Simulation summary

Crystal	Symmetry	Case	experiment	Method	Remark	Result
cubic AlTe	Fm-3m	-	-	PET-OMat-S (machine-learned potential)	doubtful: it includes the strain energy of another functional's geometry	energy relative to the R3m structure 166.1 meV/atom
monoclinic Al4S4TeSe	Cm	(100)-plane biaxial strain: -1.5%	-	r²SCAN+rVV10	-	calculated band gap 1.05 eV
monoclinic ScYS3	C2/m	-	-	DFT-LDA	-	volume 21.6 Å³ per atom
rhombohedral ThSrCl6	R-3	under +0.75% shear between [11-20] and [0001]	-	HSE06 hybrid DFT	doubtful: the k-points may have missed a band edge, or a crossing of bands	calculated band gap 6.65 eV
trigonal PtHfSSe3	P3m1	at a pressure of 6 GPa	-	r²SCAN+D3(BJ)	-	change in volume -11.25 %
orthorhombic Zn3Te2Se	Immm	-	-	SevenNet-l3i5 (machine-learned potential)	-	lowest optical phonon at the zone centre (negative if imaginary) -81.19 cm⁻¹
trigonal InB5Sb6	P3m1	-	-	PET-OMAD-S (machine-learned potential)	-	bulk modulus 70 GPa
orthorhombic Mg3CdS3Se	Pmm2	-	-	DFT (PBEsol)	-	volume 23.9 Å³ per atom
hexagonal GaMnO3	P63/mmc	-	-	CHGNet 0.3.0 (machine-learned potential)	-	volume 10.9 Å³ per atom
tetragonal AlPdBaSi2	I4mm	-	-	DFT (PBEsol)	-	phonon-limited resistivity at 300 K 29.0 μΩ cm
rock-salt InSe	Fm-3m	+2% uniaxial strain along [001]	unstrained InSe (phase not stated): density 5.55 g/cm³	r2SCAN meta-GGA	-	density 6.363 g/cm³; mean distance to the nearest neighbour 2.908 Å; shortest distance from In to its first shell of neighbours 2.908 Å; longest distance from In to its first shell of neighbours 2.990 Å; mean transverse strain -0.798 %
rhombohedral Al4C3	R-3m	-2.4% uniaxial strain along [11-20]	unstrained Al4C3 (R-3m): volume 11.42 Å³/atom (diffraction)	PET-OMAD-S (machine-learned potential)	-	volume 11.3 Å³ per atom